PBEsol predicts that PdInSn4 (P4/mmm) has an electronic density of states near the Fermi level (within about 0.2 eV) of 0.432 states/eV per atom, a C11 of 86.91 GPa, a C12 of 56.59 GPa, a C13 of 50.04 GPa, a C33 of 85.45 GPa and a C44 of -6.98 GPa.
LDA+SOC predicts that orthorhombic MgTiCdGa (Pmmm, no. 47) (-1.5% (010) biaxial strain, out-of-plane dimension fixed) has an electronic density of states near the Fermi level (within about 0.2 eV) of 0.477 states/eV per atom and an avg. Fermi velocity v_F of 4.215 10⁵ m/s.
LDA predicts that monoclinic Zr2V2B3 (C2/m, no. 12) has an electronic density of states near the Fermi level (within about 0.2 eV) of 0.685 states/eV per atom.
PBEsol gives tetragonal Rh3Ni5 (I-4m2, no. 119) an electronic density of states near the Fermi level (within about 0.2 eV) of 1.696 states/eV per atom, a DOS spin polarization near E_F of -24.47 % and a max. atomic spin moment m_s of 0.598 Bohr magnetons.
LDA gives tetragonal HfMn2As2 (I4/mmm, no. 139) ((110)-plane biaxial strain: +1%) an electronic density of states near the Fermi level (within about 0.2 eV) of 0.842 states/eV per atom, a strain energy E_s of 2.228 meV/atom and a ⟨σ_∥⟩ (tension positive) of 2.480 GPa.
HISS+SOC gives AuPb (P63/mmc) an electronic density of states near the Fermi level (within about 0.2 eV) of 0.310 states/eV per atom, an avg. Fermi velocity v_F of 11.65 10⁵ m/s, a Voigt–Reuss–Hill shear modulus of 17.50 GPa, an E_Hill of 48.52 GPa, a C11 of 83.53 GPa and a C12 of 64.24 GPa.
LDA predicts that cubic V3Co (Pm-3n, no. 223) has an electronic density of states near the Fermi level (within about 0.2 eV) of 0.808 states/eV per atom.
HSE06 predicts that hexagonal LaNiSb (P6_3/mmc, no. 194) has an electronic density of states near the Fermi level (within about 0.2 eV) of 0.236 states/eV per atom.
PBEsol predicts that tetragonal manganese(II) nitride (Mn3N2) (I4/mmm, no. 139) (remark: not the ground state) has an electronic density of states near the Fermi level (within about 0.2 eV) of 0.704 states/eV per atom, a DOS spin polarization near E_F of -32.31 % and a max. atomic spin moment m_s of 2.721 Bohr magnetons. In experiments on it, the ordered moment is 3.4 μB (for Mn, 11 K, neutron powder diffraction).
rev-vdW-DF2 predicts that trigonal Hf2TaS2Se4 (P3m1, no. 156) has an electronic density of states near the Fermi level (within about 0.2 eV) of 0.322 states/eV per atom.
PBEsol predicts that hexagonal YbAu3B2 (P6/mmm, no. 191) (at the lattice parameters of YbRh3B2) (remark: doubtful: two programs disagree under PBEsol) has an electronic density of states near the Fermi level (within about 0.2 eV) of 0.375 states/eV per atom.
AM05 gives orthorhombic Ti2Te (Cmcm, no. 63) an electronic density of states near the Fermi level (within about 0.2 eV) of 0.874 states/eV per atom.
HSE06 predicts that monoclinic ordered HgGaS1.5Te0.5 (Pm, no. 6) has an electronic density of states near the Fermi level (within about 0.2 eV) of 0.090 states/eV per atom.
PBEsol+SOC predicts that rhombohedral Mn2SbBi (R-3m, no. 166) (at the lattice parameters of Sc2SbBi) has an electronic density of states near the Fermi level (within about 0.2 eV) of 0.437 states/eV per atom, a max. atomic spin moment m_s of 4.005 Bohr magnetons and a largest orbital moment magnitude on any atom of 0.064 Bohr magnetons.
PBEsol predicts that hexagonal VRu3 (P6_3/mmc, no. 194) (under +5.4% shear between [0001] and [11-20]) has an electronic density of states near the Fermi level (within about 0.2 eV) of 1.329 states/eV per atom, a strain energy E_s of 14.22 meV/atom and a shear component of the stress tensor of 6.343 GPa.
LDA predicts that trigonal AuIn2SnBi (P3m1, no. 156) ((0001)-plane biaxial strain: +3%) has an electronic density of states near the Fermi level (within about 0.2 eV) of 0.444 states/eV per atom and a ⟨σ_∥⟩ (tension positive) of 1.836 GPa.
r2SCAN predicts that orthorhombic Eu2CuAu3Pb4 (C222, no. 21) has an electronic density of states near the Fermi level (within about 0.2 eV) of 0.652 states/eV per atom, a DOS spin polarization near E_F of 51.79 % and a max. atomic spin moment m_s of 6.554 Bohr magnetons.
HSE06 predicts that Pd2Sn3 (P63/mmc) (-4.5% biaxial strain in the (10-10) plane, other dimensions held) has an electronic density of states near the Fermi level (within about 0.2 eV) of 0.228 states/eV per atom, a strain energy E_s of 67.99 meV/atom and a ⟨σ_∥⟩ (tension positive) of -12.73 GPa.
r2SCAN gives rhombohedral Fe4ZnGa3 (R-3m, no. 166) an electronic density of states near the Fermi level (within about 0.2 eV) of 0.664 states/eV per atom, a DOS spin polarization near E_F of -62.26 % and a max. atomic spin moment m_s of 2.647 Bohr magnetons.
BEEF-vdW predicts that hexagonal ordered Cs2.5K0.5P (P-6m2, no. 187) has an electronic density of states near the Fermi level (within about 0.2 eV) of 0.394 states/eV per atom.
LDA predicts that hexagonal ordered Mg0.875Zn0.125 (P-6m2, no. 187) (under uniaxial strain of +1% in the [1-100] direction) (remark: doubtful) has an electronic density of states near the Fermi level (within about 0.2 eV) of 0.296 states/eV per atom.
LDA gives cubic HfCu4Zn (F-43m, no. 216) (uniaxially strained by -1.5% along [110], zero transverse strain) an electronic density of states near the Fermi level (within about 0.2 eV) of 0.194 states/eV per atom.
r2SCAN predicts that tetragonal UPSe (P4/nmm, no. 129) has an electronic density of states near the Fermi level (within about 0.2 eV) of 0.865 states/eV per atom, a DOS spin polarization near E_F of 84.80 %, a Voigt–Reuss–Hill shear modulus of 50.87 GPa, an E_Hill of 127.5 GPa, a C11 of 161.7 GPa and a C12 of 51.88 GPa.
rVV10 predicts that monoclinic ordered Tl2S0.5Se0.5 (C2/m, no. 12) ((010)-plane biaxial strain: -2.4%) has an electronic density of states near the Fermi level (within about 0.2 eV) of 0.064 states/eV per atom, a strain energy E_s of 4.850 meV/atom and a ⟨σ_∥⟩ (tension positive) of -1.052 GPa.
MS0 gives tetragonal cobalt(II) selenide (CoSe) (P4_2/mmc, no. 131) an electronic density of states near the Fermi level (within about 0.2 eV) of 0.800 states/eV per atom and an avg. Fermi velocity v_F of 3.299 10⁵ m/s.
PBEsol predicts that PdAgZnCd (F-43m) has an electronic density of states near the Fermi level (within about 0.2 eV) of 0.308 states/eV per atom, an avg. Fermi velocity v_F of 11.90 10⁵ m/s, a Voigt–Reuss–Hill shear modulus of 17.64 GPa, an E_Hill of 50.58 GPa, a C11 of 128.7 GPa and a C12 of 125.7 GPa.
r2SCAN gives Co2HfSi2 (I4/mmm) an electronic density of states near the Fermi level (within about 0.2 eV) of 0.428 states/eV per atom.
WC+SOC predicts that trigonal Pd2In3 (P-3m1, no. 164) (+2.4% (0001) biaxial strain, out-of-plane dimension fixed) has an electronic density of states near the Fermi level (within about 0.2 eV) of 0.328 states/eV per atom.
HISS predicts that Ta2Si (I4/mcm) (+1.6% uniaxial strain along [100], other dimensions held) has an electronic density of states near the Fermi level (within about 0.2 eV) of 0.345 states/eV per atom, a strain energy E_s of 4.539 meV/atom and a uniaxial stress σ (positive in tension) of 5.820 GPa.
HSE06 gives LaSm5IrSe2 (Amm2) (on the lattice of LaLu5IrSe2) an electronic density of states near the Fermi level (within about 0.2 eV) of 0.512 states/eV per atom, a DOS spin polarization near E_F of 13.32 % and a max. atomic spin moment m_s of 6.067 Bohr magnetons.
TM predicts that monoclinic Ni2Ag3Cu2 (C2/m, no. 12) has an electronic density of states near the Fermi level (within about 0.2 eV) of 0.506 states/eV per atom.
AM05 predicts that orthorhombic ZrNbCN (Pmma, no. 51) has an electronic density of states near the Fermi level (within about 0.2 eV) of 0.241 states/eV per atom.